{"formula": "body-centered cubic K", "case": "(001) face, 13.0 Å film", "experimental value": "K (bcc, Im-3m): mean surface energy 0.149 J/m²", "xc": "DFT-LDA", "surface energy per unit area [J/m^2]": 0.27}
{"formula": "PbZrO3", "sg": "P4mm", "experimental value": "PbZrO3 (Pbam): volume 14.25 Å³/atom (300 K, diffraction)", "xc": "LAK", "mean atomic volume [Å³/atom]": 15.1}
{"formula": "HfTiGeSi3", "sg": "C2", "case": "(100) face, 6.5 Å film", "xc": "r²SCAN", "remark": "doubtful: it includes the strain energy of another functional's geometry", "surface energy per unit area [J/m^2]": 1.79}
{"formula": "SnSi", "sg": "Pmma", "xc": "GGA-PBEsol", "mean atomic volume [Å³/atom]": 26.6}
{"formula": "ZrMoN2", "sg": "P-6m2", "xc": "GGA-PBE", "B0 [GPa]": 279}
{"formula": "TiSn2S3Se3", "sg": "R3", "xc": "SevenNet-0+D3(BJ) (machine-learned potential)", "Hill-averaged shear modulus GH [GPa]": 12.79, "Hill Young's modulus EH [GPa]": 34.31, "elastic stiffness coefficient c11 [GPa]": 95.02, "elastic stiffness coefficient c12 [GPa]": 38.17, "elastic stiffness coefficient c13 [GPa]": 21.15, "elastic stiffness coefficient c33 [GPa]": 31.47}
{"formula": "BAl2As2Sb", "sg": "Imm2", "case": "(100) face, 5.8 Å film", "xc": "MACE-MPA-0 (machine-learned potential)", "surface energy per unit area [J/m^2]": 0.54}
{"formula": "Al", "case": "(111) face, 6.9 Å film", "xc": "DFT-LDA", "remark": "doubtful", "average DOS within approximately ±0.2 eV of the Fermi level [states/eV per atom]": 0.353}
{"formula": "Sc2Te3", "sg": "R-3m", "case": "sheet, 2 layers", "xc": "PBE+D3(BJ)", "avg. NN distance rNN [Å]": 2.861, "thickness d from the bottommost to the topmost atom [Å]": 16.86, "mean layer spacing [Å]": 9.961}
{"formula": "ZnTe", "case": "(110) face, 8.7 Å film", "experimental value": "ZnTe (F-43m): electron affinity 3.5 eV (approximate value)", "xc": "PBE0@PBE", "E_vac − E_CBM [eV]": 2.88}
{"formula": "BaSr2Ti3O9", "sg": "P-3m1", "xc": "GGA-PBE", "a-axis length [Å]": 5.609, "lattice parameter c [Å]": 6.863}
{"formula": "ZnGeBr6", "sg": "R3", "case": "sheet, 3 layers", "xc": "DFT-LDA", "remark": "doubtful", "VBM depth below vacuum [eV]": 7.10}
{"formula": "CdTe", "case": "(110) face, 7.0 Å film", "experimental value": "ionisation energy 5.8 eV ((110) face)", "xc": "vdW-DF-C09", "VBM depth below vacuum [eV]": 5.16}
{"formula": "MgS", "sg": "P6_3mc", "case": "(10-10) face, 3.4 Å film", "xc": "GGA-PBEsol", "VBM depth below vacuum [eV]": 6.01}
{"formula": "Ga2PAs", "sg": "P3m1", "case": "neutral As vacancy defect (Vac_As), 36-atom cell", "xc": "HSE03", "largest local magnetic moment (spin contribution) [μB]": 0.088}
{"formula": "zinc-blende GaAs", "sg": "F-43m", "case": "neutral H interstitial, 32-atom cell", "xc": "HSE", "calculated HOMO-LUMO energy gap ΔEHL [eV]": 0.000}